Computed values

cubic perovskite RbPaO3
functional: HSE06
theoretical least direct gap: 5.23 eV

monoclinic In31OsTe16S32 (Cm), (10-1) surface
functional: r2SCAN+rVV10
surface energy: 0.54 J/m2

trigonal La2MgGa6 (P-3m1)
functional: r²SCAN
net magnetic moment: 0.00 μB/atom

pyrite-type CdS2 (Pa-3)
functional: HSE06
net magnetic moment: 0.00 μB/atom

monoclinic KLaCr2O8 (P21/c)
functional: HSE06
theoretical least direct gap: 4.26 eV
density: 3.71 g/cm³
energy above competing phases: -40 meV/atom

monoclinic Ta44MnB90 (C2/m)
functional: GGA-PBEsol
remark: the magnetic order is undecided
largest atomic moment: 2.83 μB
magnetisation: 0.03 T
size of the spin polarisation at Fermi level: 1 %

monoclinic HoRuSi2 (P21/m), (10-1) surface
functional: r²SCAN
work function: 3.40 eV

orthorhombic LiPdZn4 (Cmcm)
functional: r2SCAN+rVV10
elongation of the equilibrium shape: 1
flatness of the equilibrium shape: 1.008
share of the equilibrium shape on its main form of face: 41 %
mean surface energy of the equilibrium shape: 1.30 J/m²
formation energy of a 5 nm particle: -0.178 eV per atom
sphericity of the equilibrium shape: 0.96

MoRu4Ga3 (I4/mmm), (100) surface
functional: r²SCAN
adsorption energy of CO by r2SCAN: -2.175 eV

rhombohedral SrAl2Sb2O7 (R32)
functional: HSE06
theoretical band gap: 4.32 eV

CuNb4Te2Se6 (C2/m)
functional: r2SCAN+rVV10
volume: 22.1 Å³/atom

orthorhombic La2IrGa (Amm2)
functional: r²SCAN
formation energy: -0.71 eV/atom

Ag2AlBS4 (I-4)
functional: an optimally tuned hybrid with spin-orbit coupling
theoretical band gap: 3.52 eV

YUPt6 (P4/mmm)
functional: r²SCAN
volume: 17.5 Å³/atom

rhombohedral InNbO3 (R-3)
functional: r2SCAN+rVV10
formation energy: -2.32 eV/atom

Bi2OTe2 (P4/nmm)
functional: HSE06+D3
formation energy: -0.47 eV/atom

hexagonal Zr6CoAs2 (P-62m), (21-30) surface, without spin polarization
functional: r²SCAN
surface energy: 1.70 J/m2

orthorhombic Zr3SnC (Pnma), without spin polarization
functional: r2SCAN+rVV10
density: 7.14 g/cm³
cohesive energy: 6.53 eV/atom
states at Fermi level: 0.437 per eV per atom

boron subarsenide (B6As)
functional: the study of doping limits (r2SCAN+rVV10, against HSE06's band edges)
n-type doping limit below the conduction-band bottom: 0.14 eV
p-type doping limit above the valence-band top: -0.85 eV

isoferroplatinum (FePt3), (111) surface
functional: r²SCAN
remark: on (111), with the saddle 0.70 eV below the gas
barrier to splitting gaseous H2S in r2SCAN: 0.00 eV

Ti2CoSi2 (C2/m)
functional: r²SCAN
net magnetic moment: 0.00 μB/atom

tetragonal ordered In0.875Al0.125AsS4 (I-4)
functional: HSEsol
net magnetic moment: 0.00 μB/atom

monoclinic Lu2Hf2O7 (C2/m), magnesium interstitial defect (Mg_i)
functional: the study of a defect (r2SCAN, against HSE06's band edges, with one trapped carrier's self-interaction removed)
defect's formation energy in mid-gap, under the growth that favours it: -1.61 eV
interstitial's formation energy in mid-gap, from its element: -1.88 eV

Hf48C12O12S (P1), no spin
functional: r²SCAN
formation energy: -1.31 eV/atom

Na2AgP (Cmcm)
functional: the study of doping limits (r2SCAN+rVV10, against HSE06's band edges)
n-type doping limit below the conduction-band bottom: -0.65 eV
p-type doping limit above the valence-band top: -0.38 eV
higher doping limit: -0.38 eV

orthorhombic MnZn5 (Cmmm)
functional: r²SCAN
remark: the magnetic order is undecided
largest atomic moment: 3.61 μB
magnetisation: 0.00 T
size of the spin polarisation at Fermi level: 0.00 %
lead of parallel spins over the best other order: -7 meV per magnetic atom

In32CP31 (P-43m), (311) surface
functional: r2SCAN+rVV10
surface energy: 1.03 J/m2

orthorhombic LiHgAsO4 (Cmcm)
functional: HSE06
theoretical band gap: 2.34 eV

monoclinic HfSnO4 (P2/c)
functional: r²SCAN
static dielectric constant: 16.1

zincblende MgTe
functional: vdW-DF3-opt2
formation energy: -0.87 eV/atom
experimental value: MgTe (wurtzite (B4), P63mc): formation enthalpy -208 kJ/mol (298 K)

Bi2Fe4O9 (Pbam)
functional: r2SCAN+rVV10
largest atomic moment: 3.81 μB
magnetisation: 0.00 T
lead of parallel spins over the best other order: -289 meV per magnetic atom
experimental value: ordered moment 3.73 μB (single crystal, for Fe, 15 K, single-crystal neutron diffraction)

orthorhombic HfNiBi (Pmma), (001) surface, without spin polarization
functional: r2SCAN+rVV10
work function: 4.22 eV